Calculated properties

With PBE, we obtain for AgAuHgS<sub>4</sub>Si (space group I-4) a mean electron mass of 0.09 m_e.
Calculations on ordered In<sub>0.8</sub>Ga<sub>0.2</sub>Sb (space group Cm) ((001) biaxial strain, ε = +1.2%) with PBE yield a mean in-plane stress, positive in tension of 0.755 GPa.
With EAM (force field), we obtain for hcp iron a bulk modulus of 130 GPa. Experiment gives Fe (α, Im-3m) a bulk modulus of 170 GPa.
With PBEsol, we obtain for PdCo (space group P-3m1) a density of states within about 0.2 eV of the Fermi level of 0.814 states/eV per atom, a mean Fermi velocity of 3.902 10⁵ m/s, a spin polarisation near the Fermi level of -54.66 % and a largest spin moment on one atom of 1.810 μB. When Co0.5Pd0.5 (alloy, Fm-3m) is measured, the ordered moment is 1.97 μB (for Co, magnetic diffuse neutron scattering).
With PBEsol, we obtain for gamma-silicon nitride (space group Fd-3m) a mean electron mass of 0.38 m_e. Measurements on Si3N4 (amorphous) find an electron mass of 0.5 m_e (film, approximate value).
With PBE, we obtain for Co<sub>2</sub>Nb (space group P6<sub>3</sub>/mmc) (remark: doubtful) an energy of formation of -0.2 eV/atom. Experimentally, Co2Nb (Fd-3m) has a formation enthalpy of -13.7 kcal/mol, or -0.198 eV/atom (298 K).
Calculations on Br<sub>2</sub>NbP<sub>2</sub>Sb (space group P-6m2) with LDA yield a volume of 21 Å³/atom.
Calculations on FeLa<sub>2</sub>O<sub>6</sub>Sc (space group R-3) (under 20 GPa) with PBEsol (remark: doubtful) yield a volume of 11 Å³/atom.
With PET-OMat-S (machine-learned potential), we obtain for MgHgZn2Te4 (space group Cm) an energy of formation of -0.5 eV/atom.
With PBEsol, we obtain for Mo<sub>4</sub>N<sub>6</sub>WZr (space group P3m1) (+1.2% [1-100] uniaxial strain) a density of states within about 0.4 eV of the Fermi level of 0.417 states/eV per atom, an energy relative to the unstrained cell of 2.044 meV/atom and a uniaxial stress, positive in tension of 5.564 GPa.
With PBEsol+D3, we obtain for trigonal tellurium a volume of 32 Å³/atom. In the lab, Te (P3121) shows a volume of 33.94 Å³/atom (diffraction).
Calculations on Ga5PAs3Sb (space group R3m) with PBE+D3 (remark: doubtful: it includes the strain energy of another functional's geometry) yield an energy of formation of -0.3 eV/atom.
Calculations on Al<sub>2</sub>CdCo<sub>2</sub>O<sub>7</sub> (space group C2/c) with PBE+U yield a largest spin moment on one atom of 3.020 μB.
With r2SCAN, we obtain for Ge<sub>3</sub>O<sub>8</sub>Ti (space group P2/m) a mean electron mass of 0.59 m_e.
With PBE, we obtain for ordered NiGe<sub>0.5</sub>Si<sub>0.5</sub> (space group P2<sub>1</sub>/m) (under 6 GPa) a lattice constant a of 5.238 Å, a lattice constant b of 3.367 Å, a lattice constant c of 5.674 Å, a density of 7.238 g/cm³, a mean distance to the nearest neighbour of 2.296 Å and a shortest distance from Ni to its first shell of neighbours of 2.269 Å.
With PBEsol, we obtain for beta-germanium monotelluride a shear modulus (Hill average) of 46.74 GPa, a Young's modulus (Hill average) of 110.0 GPa, an elastic constant C11 of 175.8 GPa, an elastic constant C12 of -2.74 GPa and an elastic constant C44 of 29.37 GPa. As measured, GeTe (R3m) has a shear modulus of 20 GPa (resonant ultrasound spectroscopy at room temperature). As measured, GeTe (rhombohedral, R3m) has a Young's modulus of 58.5 GPa (ceramic, 300 K, derived from ultrasonic sound velocities).